Pd2AgCu3, (101)-oriented film, approximately 8 Å thick, {310} in cubic notation, with lithium replacing the outermost copper by HISS -> calculated energy gap 0.0 eV
SrAg3Ga (I4mm) by DFT-HSE06 -> DOS within ~0.2 eV of E_F 0.397 states/eV per atom
Rh3Cu (C2/m), neutral Rh monovacancy (V_Rh) (site 2 of 3), 32-atom simulation cell, Cu-rich chemical potentials by MACE-MPA-0 (machine-learned potential) -> formation energy E_f 1.6 eV
Nb5As4 (I4/m), Ta at the Nb position (Ta_Nb) (12-fold site), 1 of 15 replaced by BEEF-vdW -> ΔE_sub 0.1 eV
Pd4Cu3Ga (I4/mmm), neutral Pd-on-Ga antisite defect (Pd_Ga), cell size N_atoms = 32 by r²SCAN+SOC -> DOS within ~0.4 eV of E_F 0.350 states/eV per atom
MnFe2Ni (I4/mmm), (100) surface, 3.5 Å film by DFT-r2SCAN (remark: doubtful: it includes the strain energy of another functional's geometry) -> surface energy 1.7 J/m^2
Sc4ZrAg5 (P4/mmm), (110) surface, 9.5 Å film by DFT (LDA) -> electron work function 3.3 eV
NbCo (P63/mmc), (10-10) surface, 4.3 Å film by BEEF-vdW -> magnetization M 0.5 μ_B/atom
V2W (Fd-3m) by TPSS -> DOS within ~0.4 eV of E_F 0.677 states/eV per atom
SrTl3 (Pm-3m), (111) surface, 11.3-Å-thick slab by optB88-vdW (remark: doubtful: the cells may differ in a second way, such as a distortion that only some of them made, so their differences needn't come from the stated change) -> electron work function 3.6 eV
C15 LaRh2 (Fd-3m), Fe substituting for Rh, 1 in 16 by OFR2 -> electron spin polarization in an energy window around E_F -10.51 %, net spin magnetization integrated over the cell 3.017 Bohr magnetons, largest local magnetic moment (spin contribution) 2.768 Bohr magnetons
BaRuP (P4/nmm), (101) surface, 14.9 Å film by vdW-DF3-opt2 -> calculated energy gap 0.0 eV
MoTe2, 2D sheet by DFT (LDA) -> ionization potential (IP) 5.2 eV
KSnF3 (R-3), (10-11) surface, 16.0 Å film by DFT-r2SCAN -> ionization potential (IP) 5.1 eV
ZrCuGa (P-6m2) by DFT-PBEsol -> cell volume per atom 16 A^3/atom
SrZrO3 (C2/c), (001) surface, 8.3 Å film by DFT-HSE06 -> surface energy 0.9 J/m^2
Rh2InSn (I4/mmm), (100) surface, 8.7-Å-thick slab by DFT-r2SCAN -> surface energy 1.0 J/m^2
Ni3Au2CuSn6 (P-31m) by SevenNet-l3i5 (machine-learned potential) -> arithmetic mean of the Voigt and Reuss shear moduli 22.87 GPa, E_VRH 63.23 GPa, c11 113.5 GPa, c12 82.81 GPa, c13 68.55 GPa, c33 142.8 GPa
La3NPBi (P21/m), (110) surface, 7.7-Å-thick slab by r²SCAN+D3(BJ)-ATM+SOC -> calculated energy gap 0.5 eV
CoPdAu2Sn4 (C2/m) by DFT-HSE06 (remark: doubtful: it includes the strain energy of another functional's geometry) -> E_form -0.2 eV per atom
Cu2InMnSe4 (I-42m), Ni substituting for Mn, 1 in 4 by DFT-PBEsol -> DOS within ~0.4 eV of E_F 0.435 states/eV per atom, electron spin polarization in an energy window around E_F 29.20 %, net spin magnetization integrated over the cell 12.88 Bohr magnetons, largest local magnetic moment (spin contribution) 3.837 Bohr magnetons
scheelite-type RbO4I, (100) surface, 9.0-Å-thick slab by DFT-HSE06 -> ionization potential (IP) 8.5 eV
ilmenite NiTiO3 by TM (remark: not the ground state) -> largest local magnetic moment (spin contribution) 1.595 Bohr magnetons; vs lab value: ordered moment = 2.25 μB (for Ni)
NbRu3Ni2Al4 (Amm2), neutral Al vacancy (next to 6 Al, 2 Ni and 6 Ru), 40-atom cell by vdW-DF-cx -> DOS within ~0.4 eV of E_F 0.457 states/eV per atom
ScOI (C2/m), sheet, 2 layers by DFT (LDA) -> calculated smallest valence-to-conduction band gap at the same k-point 1.872 eV
Ruddlesden-Popper Sr2TiO4 (I4/mmm), W at the Ti position (W_Ti), 1 of 9 replaced by DFT-HSE06 -> ΔE_sub 4.6 eV
MgPt2Zn2Ga2 (R-3m), (11-20) surface, 4.3-Å-thick slab by DFT-r2SCAN -> average nearest-neighbour interatomic distance 2.536 Å, slab thickness between the outermost nuclei 2.889 Å, minimum distance between any two atoms 2.492 Å
La3Ag2Al7 (R-3m), Cu substituting for Ag, 1 in 8 by DFT-HSE06 -> DOS within ~0.4 eV of E_F 0.331 states/eV per atom
LaSF (P-6m2), Se substituting for F, 1 in 18 by DFT-HSE06 (remark: doubtful: the run may have ended in a false, metastable or unconverged electronic or spin state) -> calculated HOMO-LUMO energy gap ΔE_HL 0.000 eV
PtPd5Cu6 (C2/m), Au substituting for Cu (next to 6 Pd and 2 Pt), 1 in 18 by PET-OMAD-S (machine-learned potential) -> ΔE_sub 0.4 eV
NbPtSi (Pnma), Cu at the Pt position (Cu_Pt), 1 of 8 replaced by DFT-PBEsol -> ΔE_sub 1.1 eV
VMo4 (C2/m), (100) surface, 12.6-Å-thick slab by WC -> DOS within ~0.2 eV of E_F 0.727 states/eV per atom